Computed values

Calculations on CsLiGeF6 in P312 (+1.5% biaxial strain parallel to (0001)) with r2SCAN yield a volume of 17.0 Å3/atom. Calculations on Ca6TiS8 in Fm-3m with PET-OMat-S (machine-learned potential) yield a volume of 24.0 Å3/atom. With GFN1-xTB (tight binding), we obtain for BeCu2Cl4 in I-42m (at 16 GPa) (remark: doubtful: it relaxed to a cell whose proportions differ from the given one's by over 8%) a volume of 15.5 Å3/atom. Calculations on Nb4Au in Fmmm with MS-PBEl yield a volume of 17.6 Å3/atom. With PBEsol+U, we obtain for ordered Cd0.25Zn0.75Se in P-4m2 (-1.5% biaxial strain parallel to (110)) a volume of 23.2 Å3/atom. With HSE06, we obtain for AgTlSSe in I212121 a volume of 27.4 Å3/atom. Calculations on HfCuGa in P-6m2 with SCAN+rVV10 yield a volume of 15.6 Å3/atom. With HSE06, we obtain for RbK3N4F2 in Cm a volume of 19.7 Å3/atom. With HSE06, we obtain for TaNbV3 in Cm (P = 9 GPa) a volume of 14.5 Å3/atom. Calculations on Cd3In in Pm-3m with r2SCAN+SOC yield a volume of 22.6 Å3/atom. Calculations on ZrVO4 in Pc with HSE06 yield a volume of 10.6 Å3/atom. As measured, CaF2 (Fm-3m) has a volume of 13.59 Å³/atom (diffraction). With SCAN, we obtain for alpha-calcium fluoride a volume of 13.3 Å3/atom.